Computed values

At the r²SCAN level, tetragonal Sc₄HfN₅ [I4/m, #87] shows a net magnetic moment μ of 0.00 μB per atom.
According to r²SCAN, BiCd2AlO6 [P21/c] has a net magnetic moment μ of 0.00 μB per atom.
According to r²SCAN, orthorhombic Cu₂GaAlSe₄ [P222₁, #17] has a net magnetic moment μ of 0.00 μB per atom.
According to r²SCAN+rVV10, CrGeTe3 [R-3] has a net magnetic moment μ of 0.60 μB per atom. Experiment gives it a saturation moment per atom of 0.6 μB (layered van der Waals honeycomb, single crystal, 2 K, isothermal magnetization).
According to r²SCAN+rVV10, rhombohedral Zr₂BS [R3̄m, #166] has a net magnetic moment μ of 0.00 μB per atom.
At the r²SCAN+rVV10 level, tetragonal AgBiOS [P4/nmm, #129] shows a net magnetic moment μ of 0.00 μB per atom.
According to r²SCAN+rVV10, trigonal WMo₂O₈ [P3̄m1, #164] has a net magnetic moment μ of 0.00 μB per atom.
At the r²SCAN level, rhombohedral Sc₂SiTe [R3̄m, #166] shows a net magnetic moment μ of 0.00 μB per atom.
According to HSE, Ca3Al2O6 [R3] has a net magnetic moment μ of 0.00 μB per atom.
At the r²SCAN level, triclinic Sr₂₂Nb₁₀O₄₇ [P1, #1] shows a net magnetic moment μ of 0.00 μB per atom.
At the r²SCAN level, tetragonal YRu₂Si₂ [I4/mmm, #139] shows a net magnetic moment μ of 0.00 μB per atom.
At the r²SCAN level, cubic YZr₃N₄ [Pm3̄m, #221] shows a net magnetic moment μ of 0.00 μB per atom.
According to r²SCAN0, cubic MgZrF₆ [Fm3̄m, #225] has a net magnetic moment μ of 0.00 μB per atom.
According to r²SCAN, cubic TiW₂Re [F4̄3m, #216] has a net magnetic moment μ of 0.00 μB per atom.
According to r²SCAN+rVV10, tetragonal YBi₂Cu₂O₄Se₂ [I4/mmm, #139] has a net magnetic moment μ of 0.00 μB per atom.
At the r²SCAN level, KVN2 [Pbca] shows a net magnetic moment μ of 0.00 μB per atom.
At the r²SCAN level, monoclinic BaMn₂Ru₄O₁₁ [C2/c, #15] shows a net magnetic moment μ of 0.11 μB per atom.
According to r²SCAN, cubic MgTiPt₂ [Fm3̄m, #225] has a net magnetic moment μ of 0.00 μB per atom.
At the r²SCAN level, hexagonal NdMgHg [P6̄2m, #189] (remark: 4f moments left out) shows a net magnetic moment μ of 0.00 μB per atom.
According to r²SCAN, cubic Ti₇Rh [Im3̄m, #229] has a net magnetic moment μ of 0.00 μB per atom.
At the r²SCAN+D4 level, trigonal Pt₂Bi₃Te [P3̄m1, #164] shows a net magnetic moment μ of 0.00 μB per atom.
According to r²SCAN+rVV10, 2H-GdI₂ (remark: the magnetic order is undecided) has a net magnetic moment μ of 0.00 μB per atom. Experimentally, it has a saturation moment per atom of 2.443 μB (powder, magnetisation).
According to r²SCANh, Y6BiS3 [P21/m] (remark: the magnetic order is undecided) has a net magnetic moment μ of 0.12 μB per atom.
At the r²SCAN level, MnCo5Ge2 [I4/mmm] shows a net magnetic moment μ of 1.32 μB per atom.